{"formula": "Na3LiFe4O8", "sg": "P1", "xc": "PBEsol", "total magnetic moment per atom [μ_B/atom]": 0.00}
{"formula": "Bi2Se2ICl", "sg": "Pmn2_1", "case": "in the Bi2S2ICl lattice", "xc": "r2SCAN+D3(BJ)", "calculated bandgap [eV]": 1.80}
{"formula": "CoSn", "sg": "Pm-3m", "xc": "LDA", "θD from the mean sound velocity [K]": 221.1}
{"formula": "AgCuAl", "sg": "P3m1", "case": "-1.2% uniaxial strain along [0001]", "xc": "PBEsol", "remark": "doubtful", "energy relative to the unstrained structure [meV atom⁻¹]": 1.070}
{"formula": "ScCd2SbO6", "sg": "Fm-3m", "xc": "MACE-MPA-0 (machine-learned potential)", "minimum optical phonon frequency ω_min at the Γ point (imaginary modes negative) [cm⁻¹]": -270.9}
{"formula": "carbon (C)", "sg": "R-3m", "case": "relaxed from R-3m polymorph 2", "xc": "MACE-MPA-0 (machine-learned potential)", "remark": "doubtful: it includes the strain energy of another functional's geometry", "E − E(R-3m, form 1) [meV atom⁻¹]": 0.050}
{"formula": "Fe3Co3Ni4", "sg": "P4mm", "case": "uniaxially strained by +2% along [001]", "xc": "PBE", "total magnetic moment per atom [μ_B/atom]": 1.55, "measured": "unstrained Fe3Co3Ni4 (alloy, Fm-3m): saturation moment per atom = 1.459 μB (saturation magnetisation from 60-300 K extrapolated to 0 K)"}
{"formula": "SnSi2C3", "sg": "Imm2", "case": "in the GeSi2C3 lattice", "xc": "PBE", "⟨dNN⟩ [Å]": 1.823, "avg. NN distance at the Sn site (2 neighbors) [Å]": 2.085}
{"formula": "CrMoN2", "sg": "Pmm2", "xc": "MACE-MPA-0 (machine-learned potential)", "minimum optical phonon frequency ω_min at the Γ point (imaginary modes negative) [cm⁻¹]": 169.8}
{"formula": "SnMgO2", "sg": "P4mm", "case": "at 2 GPa", "xc": "r2SCAN+D3(BJ)", "a-axis length [Å]": 3.790, "cell length c [Å]": 4.448, "density ρ [g cm⁻³]": 4.548, "⟨dNN⟩ [Å]": 2.028, "minimum first-shell coordination distance d_min of Mg [Å]": 1.979, "maximum distance from Mg to its first-shell neighbors [Å]": 1.979}
{"formula": "manganese germanium nitride (MnGeN2)", "sg": "P3m1", "case": "-1% isotropic strain within the (0001) plane", "xc": "PBEsol", "remark": "not the ground state", "electronic density of states near the Fermi level (within about 0.2 eV) [states/eV per atom]": 0.480, "avg. Fermi velocity vF [10⁵ m/s]": 2.660, "DOS spin polarization near EF [%]": -50.24, "maximum atom-resolved spin moment [Bohr magnetons]": 2.191, "measured": "unstrained MnGeN2 (phase not stated): ordered moment = 4.8 μB (for Mn, 4.2 K)"}
{"formula": "beta-quartz GeO2", "sg": "P6222", "xc": "PBEsol", "calculated bandgap [eV]": 2.98, "measured": "GeO2 (rutile, P42/mnm): band gap = 4.68 eV"}